DFT results

formula	symmetry	system	theory	remark	result	lab value
YSc2Al2N5	Cm	-	DFT-PBEsol	-	hole mass (harmonic mean over directions) 0.434 m_e; highest zone-centre vibration of the computed cell 719.5 cm⁻¹	-
As4Se4Br3Cl	Cm, #8	-	rVV10	-	hole mass (harmonic mean over directions) 0.713 m_e; shear modulus (Hill average) 16.46 GPa; Young's modulus (Hill average) 41.98 GPa; Poisson's ratio (Hill average) 0.276	-
MgTaRh2	P4/mmm	-	LDA (VWN)	-	density of states within about 0.2 eV of the Fermi level 0.817 states/eV per atom; mean Fermi velocity 3.330 10⁵ m/s	-
MnCo2Sn3	Cmmm	+1% biaxial strain in the (100) plane	DFT-PBEsol	-	volume 17 Å³ per atom	-
pyrite-type PtP2	Pa-3, #205	-	DFT (r2SCAN)	-	density 9.096 g/cm³; mean distance to the nearest neighbour 2.256 Å; lattice constant a 5.726 Å; mean distance from the P site to its 4 nearest neighbours 2.349 Å	density = 9.25 g/cm³ (pyrite type, 298 K), a = 5.696 Å
NaCdIrH6	F-43m, #216	pressurized to 2.5 GPa	hybrid DFT (HSE06)	-	lattice constant a 6.867 Å; density 6.844 g/cm³; mean distance to the nearest neighbour 1.828 Å; shortest distance from Cd to its first shell of neighbours 2.429 Å; longest distance from Cd to its first shell of neighbours 2.429 Å; change in volume -3.815 %	-
NO2	Im-3, #204	pressurized to 1 GPa	HSE06+D3	-	lattice constant a 7.627 Å; density 2.066 g/cm³; mean distance to the nearest neighbour 1.188 Å; shortest distance from O to its first shell of neighbours 1.188 Å; longest distance from O to its first shell of neighbours 1.188 Å; change in volume -7.713 %	NO2 (solid, Im-3) at ambient pressure: density = 1.979 g/cm³ (78 K); NO2 (Im-3) at ambient pressure: a = 7.753 Å (100 K, diffraction)
MgLa2GeO6	R-3, #148	pressurized to 20 GPa	GW (G₀W₀@HSE06)	-	calculated smallest direct gap 6.741 eV	-
TaRuBi	F-43m, #216	-	DFT-PBEsol	-	mean electron effective mass 0.21 electron masses	-
AlB2N3	Cm, #8	pressurized to 5 GPa	RS-DDH	-	calculated smallest direct gap 4.976 eV	-
CoPtNiSi3	R3m, #160	-	hybrid DFT (HSE06)	-	calculated band gap 0.0 eV	-
Rh5Ge3	Cmmm, #65	-	N12	-	formation energy -0.6 eV per atom	-
La2InGa3Al4	Amm2	+1.6% uniaxial strain along [001]	HSE12s	-	volume 22 Å³ per atom	-
3R-NbSe2	-	-	rVV10	-	volume 23 Å³ per atom	volume = 21.62 Å³/atom (diffraction)
MgCd2HgSe4	I-42m, #121	ε_biax = +2.4% in the (001) plane	hybrid DFT (HSE06)	without LO-TO splitting	highest zone-center phonon frequency 263 cm⁻¹	-
TiPtAu2	P4/mmm, #123	-	DFT (r2SCAN)	-	mean Fermi velocity 2.417 10⁵ m/s; spin polarisation near the Fermi level 75.45 %; Drude plasma energy (mean over directions) 4.214 eV	-
Ga4Te3Se	Pm	+4.5% shear strain between [100] and [010]	RS-DDH	-	calculated band gap 1.0 eV	-
TaNbCo6Al4	I4/mmm	-0.75% biaxial strain in the (001) plane	DFT (LDA)	-	density of states within about 0.4 eV of the Fermi level 0.590 states/eV per atom	-
SbO2At	Cmcm	-2% biaxial strain in the (001) plane	r2SCAN+D3(BJ)	-	density of states within about 0.2 eV of the Fermi level 0.264 states/eV per atom; energy relative to the unstrained cell 10.15 meV/atom; mean in-plane stress, positive in tension -4.204 GPa	-
CdSiN2	I-42d, #122	ε_biax = -2.25% in the (001) plane	DFT (r2SCAN)	-	lattice constant a 4.704 Å; lattice constant c 8.414 Å; density 6.013 g/cm³; mean distance to the nearest neighbour 1.870 Å; shortest distance from N to its first shell of neighbours 1.741 Å; longest distance from N to its first shell of neighbours 1.741 Å	-
cubic ZrO2	Fm-3m	-	hybrid DFT (HSE06)	-	calculated band gap 4.9 eV	band gap = 5.8 eV (cubic fluorite, indirect)
BaCu	P63/mmc, #194	-	DFT (LDA)	-	density of states within about 0.4 eV of the Fermi level 0.757 states/eV per atom	-
ordered Cd0.25Hg0.75O	Pm, #6	ε_biax = -1% in the (010) plane	BEEF-vdW	-	energy relative to the unstrained cell 1.348 meV/atom; mean in-plane stress, positive in tension -1.192 GPa	-
ordered Ti0.75Zr0.25Ru	Pmmm, #47	-	PET-MAD-S 1.6 (machine-learned potential)	-	lowest optical phonon at the zone centre (negative if imaginary) 91.86 cm⁻¹	-
chalcopyrite CuInTe2	-	-	DFT-PBEsol	-	volume 30 Å³ per atom	volume = 29.33 Å³/atom (diffraction)
zincblende Si0.5Ge0.5	-	pressurized to 1.5 GPa	GFN1-xTB (tight binding)	-	calculated band gap 0.3 eV	Si0.5Ge0.5 (alloy, amorphous): optical gap = 1.43 eV (film, hydrogenated a-Si,Ge:H, about 50 at.% Ge, magnetron sputtered, Tauc plot)
ordered Sr0.5Ca1.5Cu	P4mm, #99	-	DFT-PBEsol	-	density of states within about 0.2 eV of the Fermi level 0.931 states/eV per atom; shear modulus (Hill average) 15.70 GPa; Young's modulus (Hill average) 39.46 GPa; elastic constant C11 58.90 GPa; elastic constant C12 10.84 GPa; elastic constant C13 14.40 GPa	-
PdPtAgS3	C2/m	-	optB88-vdW	-	volume 19 Å³ per atom	-
Mg2CdZnSe2S2	C2, #5	-	r2SCAN+D3(BJ)	-	hole mass (harmonic mean over directions) 0.485 m_e; energy of mixing from Mg2CdZnSe4 and Mg2CdZnS4 in the I-42m structure 3.531 meV/atom	-
Sc6BiSbPS3	C2, #5	-	DFT-PBEsol	-	longitudinal speed of sound in a polycrystal 5.535 km/s; transverse speed of sound in a polycrystal 3.182 km/s; elastic Debye temperature 388.6 K	-
Nb4Cu	Fmmm	-	DFT (r2SCAN)	-	density 8.601 g/cm³; mean distance to the nearest neighbour 2.714 Å; lattice constant a 3.424 Å; lattice constant b 4.310 Å; lattice constant c 22.77 Å; mean distance from the Cu site to its 12 nearest neighbours 2.811 Å	-
ZnSnF6	R-3	-3% biaxial strain in the (0001) plane	DFT (r2SCAN)	-	volume 13 Å³ per atom	unstrained ZnSnF6 (R-3): volume = 13.55 Å³/atom (diffraction)